| Crystal | Symmetry | Theory | Theoretical VBM–CBM gap [eV] | expt. |
|---|---|---|---|---|
| CsNaH2S2 | I4/m, no. 87 | hybrid DFT (HSE06) | 4.4 | - |
| SnGeO3 | R-3 | hybrid DFT (HSE06) | 2.8 | - |
| AgHgGaTe3 | C222_1, no. 20 | HSE06+D3 | 0.9 | - |
| Li3S2 | P-3m1, no. 164 | DFT (r2SCAN) | 2.1 | - |
| NaLi5Sn2 | P4/mmm, no. 123 | DFT (r2SCAN) | 0.0 | - |
| CsTeSe3 | P2_1/c, no. 14 | r²SCAN+rVV10 | 0.4 | - |
| ZrO(ClO2)2 | P4bm, no. 100 | r²SCAN+rVV10 | 2.8 | - |
| YbHCl | P4/nmm | hybrid DFT (HSE06) | 2.6 | - |
| KSnBr3 | R-3, no. 148 | hybrid DFT (HSE06) | 3.7 | - |
| full-Heusler Sr2AuBi | - | hybrid DFT (HSE06) | 0.7 | - |
| Cs3(NO3)I2 | P2_1/m, no. 11 | r²SCAN+rVV10 | 3.1 | - |
| CsCoTi2O6 | Immm, no. 71 | hybrid DFT (HSE06) | 3.4 | - |
| HgW2AsS3 | P-6m2 | hybrid DFT (HSE06) | 1.1 | - |
| LiYSe2 | P3m1, no. 156 | hybrid DFT (HSE06) | 1.1 | - |
| Pt3Pb2Te2 | P-3m1 | r²SCAN+rVV10 | 0.0 | - |
| Hf3O4F4 | Cmmm, no. 65 | an optimally tuned hybrid with spin-orbit coupling | 7.2 | - |
| TiH2Se3 | P2_1, no. 4 | r²SCAN+D4 | 0.0 | - |
| Ca2TiO4 | Pmc2_1, no. 26 | DD-r²SCANH | 4.8 | - |
| MgInCl3 | R-3c, no. 167 | hybrid DFT (HSE06) | 4.3 | - |
| YZnAsO | P4/nmm | hybrid DFT (HSE06) | 1.8 | band gap 1.9 eV (optical) |
| Rb2TaO3(OH) | Cm, no. 8 | DFT (r2SCAN) | 2.8 | - |
| SrPtSb | P-6m2 | DFT (r2SCAN) | 0.0 | - |
| TiW | Fd-3m | DFT (r2SCAN) | 0.0 | - |
| CsCaLaTe3 | Cmcm | hybrid DFT (HSE06) | 2.2 | - |